Calculated properties

Q: What does PBE give for lanthanum iron cobalt germanide (La₂FeCo₁₇Ge₈) (space group Fmmm)?
A: The lattice parameter a is 11.13 Å, the cell parameter along the b axis is 11.28 Å and the lattice parameter c is 11.89 Å.

Task: estimate the PBE result for lanthanum platinum vanadium oxide (La₂PtVO₆) (space group P4/mmm) (remark: doubtful: it includes the strain energy of another functional's geometry).
Answer: enthalpy of formation -2.30 eV per atom

Task: estimate the MACE-MPA-0 (machine-learned potential) result for tin scandium tantalum oxide (Sn₂ScTaO₆) (space group Amm2).
Answer: volume per atom 14.5 Å3/atom

Q: What does r2SCAN+rVV10 give for lanthanum lutetium aluminum oxide (LaLuAl₂O₆) (space group I4̄2m)?
A: The effective mass of electrons is 0.70 mₑ.

Task: estimate the PET-OMAD-S (machine-learned potential) result for hafnium silicate (HfSiO₄) (space group P6̄m2) (biaxially strained by -3% in the (0001) plane).
Answer: volume per atom 22.3 Å3/atom
In the lab, unstrained HfSiO4 (I41/amd) shows a volume of 10.73 Å³/atom (diffraction).

Q: What does PBEsol+SOC give for alpha-MoSi2 (space group I4/mmm) (+1.5% biaxial strain in the (110) plane)?
A: The calculated energy band gap is 0.00 eV.

Q: What does CHGNet 0.3.0 (machine-learned potential) give for SrSnHfZrO₆ (space group R3m) (biaxially strained by -1% in the (0001) plane)?
A: The volume per atom is 14.7 Å3/atom.

Task: estimate the PET-OMat-S (machine-learned potential) result for lanthanum chromium oxide (La₂CrO₆) (space group I4̄2m) (biaxially strained by -0.5% in the (001) plane).
Answer: E_strain 0.335 meV/atom and mean biaxial stress (tension positive) -0.672 GPa

Q: What does PBE give for FeTeS (space group Pmn21) (+4.5% shear strain between [001] and [100]) (remark: without LO-TO splitting)?
A: The top zone-centre optical mode is 338 cm-1.

Task: estimate the PBEsol result for K₂BiCPO₇ (space group P2₁/m) (ε_[100] = +1.5%, uniaxial) (remark: doubtful).
Answer: hole effective mass (harmonic mean over directions) 1.469 mₑ

Q: What does PET-OMat-S (machine-learned potential) give for NiCuSbAs (space group P3m1)?
A: The bulk modulus is 99 GPa.

Q: What does PBEsol give for niobium phosphide (NbP) (space group I4₁md) (biaxially strained by -3% in the (110) plane)?
A: The εzz (z normal to the (110) plane) is 1.355 %.

Q: What does CHGNet 0.3.0+D3(BJ) (machine-learned potential) give for α-lithium aluminate (space group R3̄m) (ε_[11̄00] = +2.4%, uniaxial) (remark: without LO-TO splitting)?
A: The top zone-centre optical mode is 641 cm-1.

Task: estimate the r2SCAN result for sodium palladium silicide (NaPdSi₂) (space group Cmcm) (remark: doubtful: it includes the strain energy of another functional's geometry).
Answer: enthalpy of formation -0.24 eV per atom

Q: What does PET-OMat-S (machine-learned potential) give for TaNbCN (space group P6₃mc) (biaxially strained by +1.6% in the (0001) plane)?
A: The E_strain is 8.977 meV/atom and the mean biaxial stress (tension positive) is 7.791 GPa.

Task: estimate the PBEsol result for iridium palladium germanide (IrPdGe) (space group P6₃/mmc).
Answer: ρ 14.34 g/cc, average nearest-neighbor distance ⟨dNN⟩ 2.553 Å, lattice parameter a 4.230 Å, lattice parameter c 5.549 Å and average nearest-neighbor distance at the 3-coordinate Pd site 2.442 Å

Q: What does LAK give for silicon carbide (SiC) (space group P6̄m2) (remark: doubtful: it includes the strain energy of another functional's geometry)?
A: The E − E(R3m) is 1569 meV/atom.

Task: estimate the PBEsol result for TiTa₂CN₂ (space group P6̄m2) (fixed TiW₂CN₂ cell).
Answer: average nearest-neighbor distance ⟨dNN⟩ 2.153 Å and average nearest-neighbor distance at the 6-coordinate Ta site 2.188 Å

Q: What does r2SCAN+D3(BJ) give for NbTi₃Si₂Ge₂ (space group Pm) ((001) plane strained biaxially by +3%, remaining dimensions unchanged)?
A: The calculated energy band gap is 0.00 eV.

Task: estimate the PBEsol result for Ag₅FBr₄ (space group I4/mmm) (at p = 6 GPa).
Answer: volume change -9.024 %

Task: estimate the PET-OMat-S (machine-learned potential) result for GaAlPBi (space group Ima2).
Answer: Hill shear modulus 28.17 GPa, Hill-averaged Young's modulus 71.38 GPa, maximum phonon frequency at Γ (simulation cell) 407.0 cm-1, ΔE relative to the Pmm2 configuration 13.93 meV/atom, ν_VRH 0.267 and aggregate compressional wave velocity VP 4.114 km/s

Q: What does PET-OMAD-S (machine-learned potential) give for yttrium thiophosphate (YPS₄) (space group I4̄)?
A: The enthalpy of formation is -0.94 eV per atom.

Q: What does PBEsol give for a 2D sheet of arsenic (As) (remark: without LO-TO splitting)?
A: The top zone-centre optical mode is 313 cm-1.

Q: What does WC give for wurtzite indium arsenide (space group P6₃mc) (remark: doubtful)?
A: The elastic stiffness c44 is 19.72 GPa, the ν_VRH is 0.317, the Vickers hardness (empirical model) is 3.488 GPa, the aggregate compressional wave velocity VP is 3.968 km/s, the polycrystalline shear wave velocity is 2.054 km/s and the elastic-constant Debye temperature TD is 223.4 K.
As measured, InAs (F-43m) has a Poisson's ratio of 0.3, a Knoop hardness of 390 kgf/mm², a longitudinal speed of sound of 4.35 km/s and a transverse speed of sound of 2.35 km/s. As measured, InAs (zincblende, F-43m) has a Debye temperature of 250.9 K (0 K, calorimetric).